DFT results

## CaMgCr4O8 in #216
MACE-MPA-0 (machine-learned potential) results
remark: not the ground state
Hill-averaged shear modulus GH: 52.23 GPa
Hill-averaged Young's modulus: 140.1 GPa
frequency of the highest optical mode at Γ in the computed cell: 591.9 cm-1
mixing energy relative to MgCr2O4 and CaCr2O4 in the Fd-3m structure: 16.67 meV per atom
Voigt-Reuss-Hill Poisson ratio ν_VRH: 0.341
longitudinal wave velocity of the polycrystalline aggregate: 7.262 km s⁻¹

## CsSrCl3 (cesium strontium chloride) in #63
MACE-MPA-0 (machine-learned potential) results
Hill-averaged shear modulus GH: 7.63 GPa
Hill-averaged Young's modulus: 19.95 GPa
Voigt-Reuss-Hill Poisson ratio ν_VRH: 0.307
longitudinal wave velocity of the polycrystalline aggregate: 3.022 km s⁻¹
transverse elastic wave velocity in the polycrystal: 1.594 km s⁻¹
elastic Debye temperature θD: 160.5 K

## ZrPtS2Se2 in Pm
PET-MAD-S 1.6+D3(BJ) (machine-learned potential) results
Hill-averaged shear modulus GH: 21.08 GPa
Hill-averaged Young's modulus: 52.83 GPa
Voigt-Reuss-Hill Poisson ratio ν_VRH: 0.253

## TaNbN in #156
SevenNet-0 (machine-learned potential) results
Hill-averaged shear modulus GH: 78.75 GPa
Hill-averaged Young's modulus: 214.3 GPa
C11: 360.0 GPa
C12: 189.5 GPa
C13: 197.9 GPa
C33: 432.4 GPa

## W2Cr2PN3 in #156
PET-OMat-S (machine-learned potential) results
Hill-averaged shear modulus GH: 160.9 GPa
Hill-averaged Young's modulus: 393.5 GPa
C11: 411.8 GPa
C12: 99.06 GPa
C13: 142.1 GPa
C33: 580.6 GPa

## W2MoSiGe5 in #5
PET-MAD-S 1.6 (machine-learned potential) results
Hill-averaged shear modulus GH: 121.9 GPa
Hill-averaged Young's modulus: 296.2 GPa
frequency of the highest optical mode at Γ in the computed cell: 356.0 cm-1
mixing energy relative to W2MoSi6 and W2MoGe6 in the C222 structure: 16.53 meV per atom

## In2AlGaTe4 in #156
MACE-MPA-0+D3(BJ) (machine-learned potential) results
Hill-averaged shear modulus GH: 12.06 GPa
Hill-averaged Young's modulus: 30.75 GPa
frequency of the highest optical mode at Γ in the computed cell: 331.3 cm-1
mixing energy relative to InGaTe2 and InAlTe2 in the P-6m2 structure: -3.012 meV per atom
Voigt-Reuss-Hill Poisson ratio ν_VRH: 0.275

## WMoO4 in #187
PBE+D3(BJ) results
Hill-averaged shear modulus GH: 58.90 GPa
Hill-averaged Young's modulus: 149.2 GPa
C11: 502.2 GPa
C12: 173.1 GPa

## Sc2AlN3 in #10
SevenNet-l3i5 (machine-learned potential) results
Hill-averaged shear modulus GH: 126.6 GPa
Hill-averaged Young's modulus: 313.6 GPa
Voigt-Reuss-Hill Poisson ratio ν_VRH: 0.239

## luzonite-type InGa3P4
GFN1-xTB (tight binding) results
Hill-averaged shear modulus GH: 35.16 GPa
Hill-averaged Young's modulus: 90.77 GPa
mixing energy relative to InP and GaP in the F-43m structure: -97.55 meV per atom
Voigt-Reuss-Hill Poisson ratio ν_VRH: 0.291
Vickers hardness (empirical model): 5.309 GPa
longitudinal wave velocity of the polycrystalline aggregate: 5.447 km s⁻¹

## zinc-blende GaAs in F-43m
PBEsol results
Hill-averaged shear modulus GH: 43.01 GPa
Hill-averaged Young's modulus: 107.0 GPa
C11: 109.6 GPa
C12: 49.66 GPa
C44: 54.79 GPa
Voigt-Reuss-Hill Poisson ratio ν_VRH: 0.244
experimental value: shear modulus = 46.6 GPa, Young's modulus = 124 GPa, C11 = 118.8 GPa (zinc blende), C12 = 53.8 GPa (cubic, single crystal), C44 = 60 GPa (cubic), Poisson's ratio = 0.24

## CaIrS2O in #63
SevenNet-l3i5 (machine-learned potential) results
Hill-averaged shear modulus GH: 30.20 GPa
Hill-averaged Young's modulus: 79.93 GPa
frequency of the highest optical mode at Γ in the computed cell: 410.3 cm-1
mixing energy relative to CaIrO3 and CaIrS3 in the Cmcm structure: 143.8 meV per atom
Voigt-Reuss-Hill Poisson ratio ν_VRH: 0.323
longitudinal wave velocity of the polycrystalline aggregate: 4.341 km s⁻¹

## MnZnSe2 in #164
MACE-MPA-0 (machine-learned potential) results
Hill-averaged shear modulus GH: 15.21 GPa
Hill-averaged Young's modulus: 42.36 GPa
C11: 94.54 GPa
C12: 57.45 GPa
C13: 45.02 GPa
C33: 109.0 GPa

## Ag3Au2Bi in #155
PET-OMat-S (machine-learned potential) results
Hill-averaged shear modulus GH: 16.52 GPa
Hill-averaged Young's modulus: 46.49 GPa
C11: 97.06 GPa
C12: 74.73 GPa
C13: 72.71 GPa
C33: 123.2 GPa

## TaVN2 in #174
PET-OMat-S (machine-learned potential) results
Hill-averaged shear modulus GH: 161.7 GPa
Hill-averaged Young's modulus: 411.5 GPa
C11: 479.2 GPa
C12: 224.9 GPa
C13: 167.7 GPa
C33: 648.5 GPa

## rock-salt strontium monosulfide
PBE results
Hill-averaged shear modulus GH: 32.28 GPa
Hill-averaged Young's modulus: 79.37 GPa
C11: 108.3 GPa
C12: 19.16 GPa
C44: 25.96 GPa
Voigt-Reuss-Hill Poisson ratio ν_VRH: 0.229

## Ag3Pt in #221
EAM (force field) results
Hill-averaged shear modulus GH: 44.21 GPa
Hill-averaged Young's modulus: 120.1 GPa
ΔH_mix from the Fm-3m end members Ag and Pt: 239.8 meV per atom
Voigt-Reuss-Hill Poisson ratio ν_VRH: 0.358
longitudinal wave velocity of the polycrystalline aggregate: 3.849 km s⁻¹
transverse elastic wave velocity in the polycrystal: 1.809 km s⁻¹

## TaW3 in #225
PET-MAD-S 1.6 (machine-learned potential) results
Hill-averaged shear modulus GH: 107.6 GPa
Hill-averaged Young's modulus: 275.9 GPa
ΔH_mix from the Im-3m end members Ta and W: -64.72 meV per atom
Voigt-Reuss-Hill Poisson ratio ν_VRH: 0.283
longitudinal wave velocity of the polycrystalline aggregate: 4.372 km s⁻¹
transverse elastic wave velocity in the polycrystal: 2.406 km s⁻¹

## TaNbAs2 in #8
PET-OMat-S (machine-learned potential) results
Hill-averaged shear modulus GH: 89.90 GPa
Hill-averaged Young's modulus: 228.9 GPa
frequency of the highest optical mode at Γ in the computed cell: 274.5 cm-1
Voigt-Reuss-Hill Poisson ratio ν_VRH: 0.273
longitudinal wave velocity of the polycrystalline aggregate: 5.393 km s⁻¹
transverse elastic wave velocity in the polycrystal: 3.012 km s⁻¹

## Ta4Nb2CN2 in #1
MACE-MPA-0 (machine-learned potential) results
Hill-averaged shear modulus GH: 106.5 GPa
Hill-averaged Young's modulus: 283.5 GPa
frequency of the highest optical mode at Γ in the computed cell: 624.9 cm-1
mixing energy relative to Ta4Nb2N3 and Ta4Nb2C3 in the Cm structure: 11.00 meV per atom
Voigt-Reuss-Hill Poisson ratio ν_VRH: 0.331
longitudinal wave velocity of the polycrystalline aggregate: 5.761 km s⁻¹

## Mg2CdZnO4 in #123
PBEsol results
Hill-averaged shear modulus GH: 79.48 GPa
Hill-averaged Young's modulus: 204.3 GPa
C11: 248.4 GPa
C12: 115.3 GPa
C13: 112.4 GPa
C33: 250.8 GPa

## Ga2Al3As4Sb in #160
PET-MAD-S 1.6 (machine-learned potential) results
Hill-averaged shear modulus GH: 38.16 GPa
Hill-averaged Young's modulus: 95.42 GPa
C11: 120.2 GPa
C12: 38.47 GPa
C13: 31.04 GPa
C33: 131.2 GPa

## TaTi2Ge2Si4 in #3
SevenNet-l3i5 (machine-learned potential) results
Hill-averaged shear modulus GH: 68.77 GPa
Hill-averaged Young's modulus: 178.1 GPa
frequency of the highest optical mode at Γ in the computed cell: 373.4 cm-1
mixing energy relative to Ta3Ge2Si4 and Ti3Ge2Si4 in the C222 structure: -4.901 meV per atom

## ZnCdHfSnO6 in R3
MACE-MPA-0 (machine-learned potential) results
Hill-averaged shear modulus GH: 74.27 GPa
Hill-averaged Young's modulus: 194.7 GPa
C11: 298.0 GPa
C12: 139.4 GPa
C13: 115.6 GPa
C33: 224.6 GPa